DFT results

HSE06 hybrid DFT gives a two-dimensional crystal of WMo₂S₄Se₂ an EA of 3.72 eV.
PBE+D3(BJ) gives rhombohedral aluminium carbide(112̄0) (6.6 Å film) an EA of 3.22 eV.
PBE+D3(BJ) gives a two-dimensional crystal of ordered SnSe₁.₂₅S₀.₇₅ (space group Cm, monoclinic) (2 layers) (remark: doubtful) an EA of 5.33 eV.
PET-OMAD-S (machine-learned potential) gives ZrW₂TiC₄(010) (space group C2/m, monoclinic) (7.8 Å film) a surface energy σ of 3.19 J m-2.
DFT (PBEsol) gives Ge₂SiN₄(010) (space group P2₁/m, monoclinic) (7.6 Å film) a surface energy σ of 2.36 J m-2.
r2SCAN+rVV10 gives a Pb_Bi center in BiVS₄ (space group P6̄m2, hexagonal) (1 in 4) an electronic density of states near the Fermi level (within about 0.4 eV) of 0.655 states/eV per atom.
DFT (PBEsol) predicts that calcium sulphate(110) (space group F4̄3m, cubic) (9.0 Å film) has a nearest-neighbor distance averaged over all atoms of 1.584 Å, a z_max − z_min of the slab's atomic positions of 8.148 Å and a separation of the closest pair of atoms of 1.437 Å.
r2SCAN+D3(BJ)-ATM gives DyLaRu₆BC₃ (space group P6̄m2, hexagonal) (remark: doubtful: the cell isn't fully relaxed) a total magnetic moment per atom of 0.46 μB per atom.
DFT-LDA gives a two-dimensional crystal of WSSe (space group Cm, monoclinic) (1 layer) a calculated smallest direct gap of 1.893 eV. As measured, WSSe (alloy, P63/mmc) has an optical gap of 1.77 eV (1 layer, micro-photoluminescence peak).
MEAM (force field) predicts that L12 NiPd₃ has an aggregate shear-wave velocity VS of 2.240 km s⁻¹ and a θD from elastic constants of 311.9 K.
DFT (PBE) gives TiSnSi8C10 (space group R3m) a bulk modulus K of 193 GPa.
PET-MAD-S 1.6 (machine-learned potential) predicts that a neutral Nᵢ center in Ti₂Ag (space group I4/mmm, tetragonal) (under +2% of biaxial strain in the (001) plane, 27-atom cell, Ti-rich) has an E_f of -2.71 eV.